First-principles data

Crystal	Symmetry	Case	Functional	Remark	Result	lab value
Ga3AlO6	R3	neutral antisite Ga on the Al sublattice, relative to the pure elements, supercell of 40 atoms	DFT-r2SCAN	-	E_f 3.1 eV	-
boron nitride (BN)	Fmm2	sheet, 2 ML	rev-vdW-DF2	-	ionization energy 5.9 eV	-
GeSiO4	Pc	neutral H interstitial, 24-atom cell, from the pure elements	DFT-PBEsol	-	E_f 1.6 eV	-
rutile rhodium dioxide	-	(110) surface plane, t_film = 12.7 Å	r2SCAN+rVV10	-	vacuum work function 6.7 eV	-
Y3Au2	P4/mbm	-	DFT-r2SCAN	-	mean density of states in a window of roughly ±0.4 eV centred on E_F 1.031 states/eV per atom	-
CoFe	P21/m	(010) surface, 6.0 Å film	DFT-PBE	-	mean nearest-neighbor separation 2.408 Å; distance between the top and bottom atomic planes of the slab 4.022 Å; smallest interatomic separation 2.384 Å	-
PbFI	-	Au substituting for Pb in a sheet, biaxially strained in plane by +1.5%, doped at 1 in 8	DFT (LDA)	-	computed largest gap near E_F 1.312 eV; computed HOMO-LUMO gap 0.000 eV	-
corundum-type titanium sesquioxide	-	(0001) surface plane, t_film = 7.0 Å	CHGNet 0.3.0 (machine-learned potential)	-	γ_surf 0.8 J/m2	-
δ′-dititanium nitride	-	(001) surface plane, t_film = 13.2 Å	DFT-PBEsol	-	mean nearest-neighbor separation 2.037 Å; distance between the top and bottom atomic planes of the slab 11.21 Å; smallest interatomic separation 2.003 Å	-
demicheleite-(I) (bismuth sulfide iodide)	Pnma	-	SevenNet-0+D3(BJ) (machine-learned potential)	-	volume per atom 30 A^3/atom	volume = 29.62 Å³/atom (diffraction)
lanthanum aluminum oxide (LaAlO3)	I4/mcm	neutral antisite Al on the La sublattice, 40-atom supercell	PBE0@PBE	-	computed largest gap near E_F 6.438 eV; computed HOMO-LUMO gap 6.438 eV	undoped LaAlO3 (perovskite, R-3c): band gap = 5.6 eV
Cs3RbF4	Pm-3m	-	PET-MAD-S 1.6 (machine-learned potential)	-	speed of sound (shear waves, polycrystal) 1.639 km/s; Θ_D (elastic) 183.5 K	-
CuGaI4	I-4	neutral missing Cu atom, relative to the pure elements, supercell of 30 atoms	PET-OMat-S+D3(BJ) (machine-learned potential)	-	E_f 0.2 eV	-
Sc2GaAlO6	R3	neutral missing Sc atom (site 2 of 2), relative to the pure elements, supercell of 40 atoms	r2SCAN+D3(BJ)	-	E_f 13.6 eV	-
gallium(II) sulfide (GaS)	-	neutral missing S atom in a sheet, supercell of 36 atoms, under sulfur-rich conditions	DFT-PBE	doubtful: it includes the strain energy of another functional's geometry	E_f 2.6 eV	-
HfPtSi	Pnma	-	DFT-PBEsol	-	unit-cell parameter a 6.523 Å; b-axis lattice constant 3.871 Å; lattice parameter c 7.499 Å; mass per unit volume 14.09 g/cm^3; mean nearest-neighbor separation 2.548 Å; smallest interatomic separation 2.461 Å	a = 6.55, b = 3.881, c = 7.505 Å (quoted from experiment, on the paper's own axes)
Mg4SiGe	P4/mmm	(101) surface plane, t_film = 10.9 Å	HSE03	-	electron affinity 2.7 eV	-
NiGa2S4	-	neutral Ga vacancy in a sheet, 28-atom cell	DFT-r2SCAN	-	net magnetic moment of the simulation cell (spin only) 5 μ_B; largest atomic spin magnetic moment 1.244 μ_B	-
CeCo2Si2	I4/mmm	neutral Co-on-Ce antisite, 25-atom cell, from the pure elements	DFT-r2SCAN	-	E_f 4.1 eV	-
3R-CaSi2	R-3m	(10-11) surface, 12.9 Å film	DFT-PBEsol	-	γ_surf 1.0 J/m2	-
TiW2	P-3m1	(0001) surface plane, t_film = 16.5 Å	EAM (force field)	-	γ_surf 2.8 J/m2	-
Rh2SiGe	Pmc21	-	DFT-PBE	doubtful: it includes the strain energy of another functional's geometry	ΔH_f -0.6 eV/atom	-
CuAl2	Cmmm	(010) surface, 5.8 Å film	revPBE+D3(BJ)	doubtful: it includes the strain energy of another functional's geometry	γ_surf 1.9 J/m2	-
CdAl	R-3m	(10-10) surface plane, t_film = 5.1 Å	PBE+D3	-	vacuum work function 3.8 eV	-